{"compound": "TlInBi2", "space_group": "Pmma", "system": "(100) surface, 4.8 Å film", "method": "DFT-r2SCAN", "remark": "doubtful: it includes the strain energy of another functional's geometry", "γ_surf [J/m^2]": 0.18}
{"compound": "BeZnO₂ (beryllium zinc oxide)", "space_group": "P3m1", "system": "Be-site Cu (CuBe), 1/9 substitution", "method": "PBE+D3(BJ)", "remark": "doubtful: it includes the strain energy of another functional's geometry", "substitution energy E_sub [eV]": 4.57}
{"compound": "TaNbO5", "space_group": "Cm", "system": "neutral H interstitial, 28-atom cell, from the pure elements", "method": "DFT-PBE", "E_f [eV]": 0.34}
{"compound": "Ni₅Pt₃GeSi₇", "space_group": "Pm", "method": "DFT-r2SCAN", "formation enthalpy [eV atom⁻¹]": -0.52}
{"compound": "YSc5N6", "space_group": "Cmmm", "system": "(010) surface, 20.4 Å film", "method": "DFT-r2SCAN", "electron affinity [eV]": 3.60}
{"compound": "PtCoOSe", "space_group": "R3m", "system": "(112̄0) slab, 4.7 Å thick film", "method": "revPBE", "remark": "doubtful: it includes the strain energy of another functional's geometry", "γ_surf [J/m^2]": 0.55}
{"compound": "β-Ga2O3", "space_group": "C2/m", "system": "(110) surface, 9.0 Å film", "method": "PBE0@PBE", "remark": "doubtful: the cells may differ in a second way, such as a distortion that only some of them made, so their differences needn't come from the stated change", "electron affinity [eV]": 4.39, "experiment": "Ga2O3 (C2/m): electron affinity = 4 eV"}
{"compound": "alpha-titanium", "space_group": "P6₃/mmc", "system": "neutral H interstitial defect (Hᵢ), pure-element reservoirs, 36-atom supercell", "method": "DFT-r2SCAN", "E_f [eV]": -0.52}
{"compound": "gallium monosulfide (GaS)", "system": "neutral S on the Ga site (SGa) in a sheet, 36-atom host supercell", "method": "DFT-HSE06", "remark": "doubtful", "total magnetic moment per cell [Bohr magnetons]": 1}
{"compound": "Ge7Si", "space_group": "R3", "system": "Sb substituting for Ge (site 2 of 3), 1 in 28", "method": "DFT-PBEsol", "a [Å]": 9.810, "c-axis lattice parameter [Å]": 6.018, "⟨d_NN⟩ (dopant site, 4-fold coordination) [Å]": 2.657, "relative change in volume per atom [%]": 1.667}
{"compound": "Ge3Si2C", "space_group": "Cm", "system": "Ga substituting for Ge (next to 1 C), 1 in 18", "method": "optB86b-vdW", "near-Fermi-level density of states (DOS, window half-width ≈ 0.4 eV) [states/eV per atom]": 0.104}
{"compound": "Ru-Ir compound RuIr", "space_group": "P6̄m2", "method": "PET-MAD-S 1.6 (machine-learned potential)", "volume per atom [Å³ per atom]": 13.9}
{"compound": "Ag", "space_group": "Fm-3m", "system": "(001) surface, 12.4 Å film", "method": "SCC-DFTB (tight binding)", "γ_surf [J/m^2]": 1.20, "experiment": "Ag (Fm-3m): mean surface energy = 1.14 J/m² (crystal-vapor)"}
{"compound": "PbSnSSe", "space_group": "R3m", "method": "DFT-PBEsol", "C44 [GPa]": 50.76, "Poisson's ratio (Voigt–Reuss–Hill average)": 0.263, "polycrystalline longitudinal sound velocity [km s⁻¹]": 3.787, "aggregate shear-wave velocity V_S [km s⁻¹]": 2.147, "Debye temperature from elastic wave velocities [K]": 239.9}
{"compound": "TaNb₃O₈ (tantalum niobium oxide)", "space_group": "Cmmm", "system": "(010) slab, 10.4 Å thick film", "method": "DFT-PBEsol", "γ_surf [J/m^2]": 1.08}
{"compound": "IrCo", "system": "(001) film, about 9 Å thick ({311} on the underlying cubic axes), with Ru for the outermost Ir", "method": "DFT-PBEsol", "WF [eV]": 4.72}
{"compound": "rock-salt hafnium(IV) carbide", "system": "neutral C-site vacancy (VC), supercell size: 32 atoms, chemical potential limit: Hf-rich", "method": "SCAN", "remark": "doubtful: it includes the strain energy of another functional's geometry", "E_f [eV]": -0.61}
{"compound": "LiFe₆Ge₄ (lithium iron germanide)", "space_group": "R3̄m", "method": "LAK", "net magnetization [μ_B/atom]": 1.32}
{"compound": "HfZrC₂ (hafnium zirconium carbide)", "space_group": "R3̄m", "system": "neutral Hf-site vacancy (VHf), pure-element reservoirs, 28-atom supercell", "method": "DFT-PBE", "remark": "doubtful: it includes the strain energy of another functional's geometry", "E_f [eV]": 9.49}
{"compound": "Ge₂SSe", "space_group": "P2₁/m", "system": "2D slab, 1L", "method": "DFT (LDA)", "electron affinity [eV]": 3.50}
{"compound": "Ge₄SnSiN₈", "space_group": "R3m", "system": "neutral Ge-site vacancy (VGe) (4-fold site), pure-element reservoirs, 28-atom supercell", "method": "DFT-r2SCAN", "remark": "doubtful: it includes the strain energy of another functional's geometry", "E_f [eV]": 8.26}
{"compound": "TiFeSb₄ (titanium iron antimonide)", "space_group": "I422", "system": "(100) slab, 10.0 Å thick film", "method": "WC", "near-Fermi-level density of states (DOS, window half-width ≈ 0.2 eV) [states/eV per atom]": 0.713, "spin polarization near the Fermi level [%]": -12.50, "maximum local spin moment [Bohr magnetons]": 2.618}
{"compound": "Ir-Pt-Cu-Al compound Ir₂PtCu₂Al₃", "space_group": "Cmm2", "system": "Pt-site Mn (MnPt), 1/4 substitution", "method": "MACE-MPA-0 (machine-learned potential)", "substitution energy E_sub [eV]": 0.23}
{"compound": "InGaN₂ (indium gallium nitride)", "space_group": "Pmc2₁", "system": "(010) slab, 17.5 Å thick film", "method": "PBE0@PBE", "calculated band gap E_g [eV]": 2.09, "experiment": "In0.5Ga0.5N (alloy, wurtzite, P63mc): band gap = 1.75 eV (film, 295 K, optical absorption)"}
{"compound": "In₅GaP₆ (indium gallium phosphide)", "space_group": "P31m", "method": "PW91", "calculated smallest valence-to-conduction band gap at the same k-point [eV]": 0.579}
{"compound": "GeSiO₄", "space_group": "C2/m", "system": "(100) slab, 13.1 Å thick film", "method": "rigid-ion Morse (force field)", "γ_surf [J/m^2]": 1.46}
{"compound": "double perovskite Ba₂NiMoO₆", "system": "neutral O-site vacancy (VO), 30-atom host supercell", "method": "DFT-PBE", "total magnetic moment per cell [Bohr magnetons]": 4.001, "maximum local spin moment [Bohr magnetons]": 1.409}
{"compound": "Pt-Cu compound PtCu₃", "space_group": "C2/m", "method": "PET-MAD-S 1.6 (machine-learned potential)", "volume per atom [Å³ per atom]": 12.6}
{"compound": "Re₂MoO₉ (rhenium molybdenum oxide)", "space_group": "Cmmm", "method": "DFT-PBE", "density [g/cm3]": 5.621, "average distance from each atom to its closest neighbor [Å]": 1.896, "a [Å]": 7.397, "cell parameter along the b axis [Å]": 12.88, "c-axis lattice parameter [Å]": 3.798, "mean interatomic distance between rhenium and its 6 nearest neighbouring atoms [Å]": 1.898}
{"compound": "C54 titanium digermanide", "system": "(001) slab, 6.6 Å thick film", "method": "DFT-PBE", "WF [eV]": 4.23}
{"compound": "Al13Os4", "space_group": "P-1", "system": "neutral Al vacancy (site 4 of 7), 34-atom cell, Os-rich", "method": "AM05", "remark": "doubtful: it includes the strain energy of another functional's geometry", "E_f [eV]": 1.17}
{"compound": "IrCo2NiSi4", "space_group": "Pm", "system": "Cu substituting for Co (site 1 of 2), 1 in 8", "method": "DFT-PBEsol", "substitution energy E_sub [eV]": 1.18}